YbCl2 (Pnnm); HSE06; calculated E_g (direct): 3.36 eV
KBiTi2O6 (R3); HSE06; calculated E_g (direct): 4.14 eV [lab value: K0.5Bi0.5TiO3 (alloy, P4mm): optical gap 3.01 eV (ceramic, direct, (αhν)^2 plot, UV-visible Tauc plot)]
Y₄O₅Cl₂ (R3̄m, rhombohedral); HSE06; calculated E_g (direct): 6.29 eV
Tl₂GeTeO₆ (R3, rhombohedral); HSE06; calculated E_g (direct): 3.92 eV; density: 6.02 g/cm^3
NbTe4Br (C2/c); HSE06; calculated E_g (direct): 0.87 eV
KSbF6 (Ia-3); r2SCAN+rVV10; calculated E_g (direct): 6.36 eV
Tl2TiO3 (Cmcm); HSE06; calculated E_g (direct): 3.29 eV
Y₂AlTaO₇ (P2₁, monoclinic); HSE06; calculated E_g (direct): 5.13 eV; calculated band gap with SOC: 5.07 eV
KTa₃O₅F₆ (P6̄2m, hexagonal); HSE06; calculated E_g (direct): 5.95 eV; calculated band gap with SOC: 5.41 eV
CsSn₂F₅ (Imm2, orthorhombic); HSE06; calculated E_g (direct): 4.57 eV
Cs₂B₁₂Br₁₂ (R3̄, rhombohedral); HSE06; calculated E_g (direct): 3.90 eV
HfSnO₄ (P2/c, monoclinic); HSE06; calculated E_g (direct): 5.32 eV; density: 8.29 g/cm^3; decomposition energy ΔE_d (compound minus competing phases): 28 meV/atom
scheelite LaNbO₄; HSE06; calculated E_g (direct): 5.85 eV [lab value: LaNbO4 (monoclinic fergusonite, C2/c): band gap 4.35 eV (powder, UV-vis diffuse reflectance)]
CeTh₂O₆ (I4/mmm, tetragonal); HSE06; calculated E_g (direct): 3.48 eV
CaAg2Te2 (P-3m1); HSE06; calculated E_g (direct): 1.83 eV
ZnP2 (Pna21); HSE06; calculated E_g (direct): 2.55 eV [lab value: ZnP2 (P43212): smallest direct gap 2.46 eV (at an unstated temperature)]
Cs₃Ta₃O₆(BO₃)₂ (P31m, trigonal); HSE06; calculated E_g (direct): 4.62 eV; calculated band gap with SOC: 4.38 eV
ScGaP2S6 (R3); r2SCAN+rVV10; calculated E_g (direct): 2.25 eV
Mg₂RuH₆ (I4/m, tetragonal); HSE06; calculated E_g (direct): 4.56 eV
Sc₂UO₅F₂ (Cmmm, orthorhombic); HSE06; calculated E_g (direct): 4.06 eV
CaAlTeBr₃ (P3m1, trigonal); HSE06; calculated E_g (direct): 3.70 eV
CdSiO₃ (R3̄c, rhombohedral); HSE06; calculated E_g (direct): 4.51 eV; density: 6.86 g/cm^3; decomposition energy ΔE_d (compound minus competing phases): 290 meV/atom [lab value: CdSiO3 (P21/c): band gap 5.1 eV (powder, 10 K, synchrotron UV-VUV luminescence excitation edge); CdSiO3 (rhombic): density 4.93 g/cm³]
PdNbSbO₅ (Pm, monoclinic); HSE06; calculated E_g (direct): 2.39 eV
K₄BeAs₂ (R3̄m, rhombohedral); r2SCAN+rVV10; calculated E_g (direct): 1.34 eV